Within MACE-MPA-0 (machine-learned potential), Al₂O₆ScY (space group P4/mmm) (remark: without LO-TO splitting) is found to have an ω_max(Γ) of 841 cm^-1.

hexagonal-diamond germanium (-2.4% biaxial strain in the (0001) plane) was studied in PBE (remark: without LO-TO splitting), where its ω_max(Γ) equals 292 cm^-1. In experiments on unstrained Ge (4-layer polytype, P63/mmc), the highest zone-centre phonon is 299 cm⁻¹ (powder, Raman).

Within PBE, ordered Hf₀.₂Zr₀.₈O₂ (space group I4/m) (remark: without LO-TO splitting) is found to have an ω_max(Γ) of 639 cm^-1.

akimotoite (magnesium metasilicate) (+2% uniaxial strain along [0001], other dimensions held) was studied in PET-OMat-S (machine-learned potential) (remark: without LO-TO splitting), where its ω_max(Γ) equals 744 cm^-1. In the lab, unstrained MgSiO3 (R-3) shows a highest zone-centre phonon of 802 cm⁻¹ (powder, 293 K, Raman spectroscopy).

Bi5SbSe4Te5 (space group Cm) was studied in SevenNet-l3i5+D3(BJ) (machine-learned potential) (remark: without LO-TO splitting), where its ω_max(Γ) equals 159 cm^-1.

VTaC2 (space group P4/mmm) was studied in PET-OMat-S (machine-learned potential) (remark: without LO-TO splitting), where its ω_max(Γ) equals 674 cm^-1.

ordered Sn₀.₅Ge₀.₂₅Si₀.₂₅ (space group P-4m2) (at 3 GPa) was studied in PET-MAD-S 1.6 (machine-learned potential) (remark: without LO-TO splitting), where its ω_max(Γ) equals 348 cm^-1.

BaCa₂F₆ (space group P-3m1) was studied in PBEsol (remark: without LO-TO splitting), where its ω_max(Γ) equals 389 cm^-1.